marcasite-type platinum dibismuthide by DFT-PBEsol -> volume 26.4 Å³ per atom [measured: PtBi2 (Pa-3): volume = 25.08 Å³/atom (diffraction)]
BaGa2Ge2 [P-3m1] by DFT (r2SCAN) -> volume 24.8 Å³ per atom
PtPd3Te4Se4 [Cm] by r²SCAN+D3(BJ) -> volume 22.0 Å³ per atom
RbKZrCl6 [I-4] by MACE-MPA-0+D3(BJ) (machine-learned potential) -> volume 29.2 Å³ per atom
MnCo2As2 [P-3m1] by SevenNet-l3i5 (machine-learned potential) -> volume 14.4 Å³ per atom
ZnAlGaSe4 [Imma] by hybrid DFT (HSE06) -> volume 21.6 Å³ per atom
Ni3PdAl4Pb4 [P-43m] by PET-OMat-S (machine-learned potential) -> volume 19.6 Å³ per atom
BaPbHf2O6 [Imm2] by DFT (r2SCAN) -> volume 14.3 Å³ per atom
Sr3Ta2O8 [R-3m] by hybrid DFT (HSE06) -> volume 15.9 Å³ per atom
W6SeS3 [Amm2] by GFN1-xTB (tight binding) -> volume 16.6 Å³ per atom
ZrCoZn [P21/m] by PET-OMat-S (machine-learned potential) -> volume 15.4 Å³ per atom
B4P3As [I-42m] by DFT (r2SCAN) -> volume 12.1 Å³ per atom
SiSbS3 [R-3] by r²SCAN+D3(BJ) -> volume 23.2 Å³ per atom
Zr6AlO [R-3] by BEEF-vdW -> volume 19.9 Å³ per atom
W4Co8NiPt3 [I4/mmm] by DFT-PBEsol -> volume 12.2 Å³ per atom
Al3In2GaN2As4 [Cm] by DFT-PBEsol -> volume 19.6 Å³ per atom
Sc4Pt2CuZn [C2/m] by hybrid DFT (HSE06) -> volume 17.8 Å³ per atom
copper aluminium ditelluride [Pm] by PET-MAD-S 1.6+D3(BJ) (machine-learned potential) -> volume 25.9 Å³ per atom
CsCuF3 [P4/mbm] by DFT (r2SCAN) -> volume 16.3 Å³ per atom
LaCo2B2 [I4/mmm] by DFT (r2SCAN) -> volume 13.2 Å³ per atom
Fe2Co3Pd3 [P-1] by MACE-MPA-0 (machine-learned potential) -> volume 13.2 Å³ per atom
BaMgAsH [P4/nmm] by DFT (LDA) -> volume 21.5 Å³ per atom
Co5Ni4Cu3 [Cm] by EAM (force field) -> volume 11.3 Å³ per atom
Ag2HgSnOTe3 [Cm] by DFT (r2SCAN) -> volume 28.5 Å³ per atom